First-principles data

Within LAK, the (11-20) surface plane of Al2GaIn2P5 in R3m (6.0 Å film) (remark: doubtful: it includes the strain energy of another functional's geometry) is found to have a surface energy of 0.89 J m⁻².
Within DFT (PBEsol), Ga on the Mg site in MnMgO3 ilmenite (1 in 8) is found to have a calculated largest spacing between adjacent energy levels near the Fermi level of 1.647 eV and a calculated occupied-unoccupied gap of 0.000 eV.
A (001) film of TiSi2 (about 8 Å thick) was studied in SCAN, where its calculated bandgap equals 0.00 eV.
Br on the S site in MnK2S2 in Ibam (25% Br) was studied in DFT (PBEsol), where its a equals 7.138 angstrom, its b lattice parameter equals 12.60 angstrom, its cell length c equals 6.037 angstrom, its mean dopant–neighbour distance over the 2 closest atoms equals 2.895 angstrom and its volume change per atom equals 3.097 %.
Within DFT (PBEsol), the (001) surface plane of LiGaO2 (lithium gallate) in I41/amd (4.3 Å film) is found to have an ionization potential of 5.78 eV.
Within DFT (LDA), C on the N site (site 2 of 4) in AlSc2N3 in P2/m (8.33% C) is found to have a calculated occupied-unoccupied gap of 0.000 eV.
The (010) surface plane of orthorhombic cadmium stannate (10.0 Å film) was studied in DFT (PBE), where its calculated minimum direct band gap equals 0.655 eV.
P on the Se site in BiSb3SeTe5 in Cm (1 in 4) was studied in PET-MAD-S 1.6+D3(BJ) (machine-learned potential), where its ΔE_sub equals 1.29 eV.
A 2D sheet of 3R-molybdenum diselenide in R3m (1 layer) was studied in PBE+D3(BJ), where its average nearest-neighbor distance equals 2.529 angstrom, its separation of the outermost nuclei along the surface normal equals 3.352 angstrom and its a equals 3.280 angstrom.
Experiment gives GeS (Pnma) a band gap of 1.6 eV (nanostructure, 60 layers, absorption edge). Within PBE0@PBE, a 2D sheet of orthorhombic germanium monosulfide (2 layers) is found to have a calculated bandgap of 2.76 eV.
Within DFT (PBEsol), the (010) surface plane of Cd3MgS4 in P21/m (3.8 Å film) is found to have an ionization potential of 5.47 eV.
ZnMgO2 in R-3m was studied in DFT (PBE), where its mean atomic volume equals 9.9 Å³/atom.